With PBE, we obtain for the (11-20) surface of AuCrS2 (R-3m) (3.6 Å film) a specific surface energy of 0.45 J/m².
With PBE, we obtain for trigonal MoTaCN (P3m1, trigonal) a density of states within about 0.4 eV of the Fermi energy of 0.343 states/eV per atom.
With rev-vdW-DF2, we obtain for the (11-20) surface of CdZnTe2 (P3m1) (8.8 Å film) an electron affinity χ of 3.71 eV.
With PET-OMat-S (machine-learned potential), we obtain for tetragonal Sn2Co (I4/mcm, tetragonal) a volume per atom of 18.6 Å³/atom. As measured, it has a volume of 18.42 Å³/atom (diffraction).
With PET-OMat-S+D3(BJ) (machine-learned potential), we obtain for monoclinic Cd5PbSeS4Te (Cm, monoclinic) a heat of formation of -0.53 eV per atom.
With PBE, we obtain for trigonal CuScS2 (P3m1, trigonal) a cell parameter a of 3.755 Å, a unit-cell parameter c of 6.025 Å, a density of 3.896 g/cc, an average nearest-neighbour interatomic distance of 2.360 Å and a shortest interatomic distance of 2.280 Å. Experiment gives it a = 3.729, c = 6.099 Å (trigonal).
With BLYP, we obtain for a (010)-oriented surface of monoclinic V2MgO6 (C2/m, monoclinic) (6.9 Å thin film) (remark: doubtful: it includes the strain energy of another functional's geometry) a specific surface energy of 0.33 J/m².
With PET-OMAD-S+D3(BJ) (machine-learned potential), we obtain for ScInN2 (P4/mmm) an incompressibility of 199 GPa.
Calculations on monoclinic InVMnB2 (C2/m, monoclinic) with PBE (remark: doubtful) yield a volume per atom of 11.1 Å³/atom.
With HSE06@PBE, we obtain for the (0001) surface of A-type Lu2O3 (P-3m1) (17.2 Å film) a theoretical E_g (direct) of 5.652 eV. In experiments on bulk Lu2O3 (Ia-3), the band gap is 5.5 eV (optical edge).
With PBE, we obtain for a neutral vacant nitrogen site (site 6 of 8) in monoclinic ordered Ge1.5Si1.5N4 (Pm, monoclinic) (28-atom simulation cell) a mean outward displacement of first-shell atoms from the defect site of -0.056 Å and a largest displacement magnitude among host-lattice atoms of 0.142 Å.
Calculations on Li2TaNbO6 (C2) with revPBE (remark: doubtful: the cell and its end members may not have kept one structure) yield a ΔE_mix vs. C2/m LiNbO3 and C2/m LiTaO3 of 0.586 meV per atom.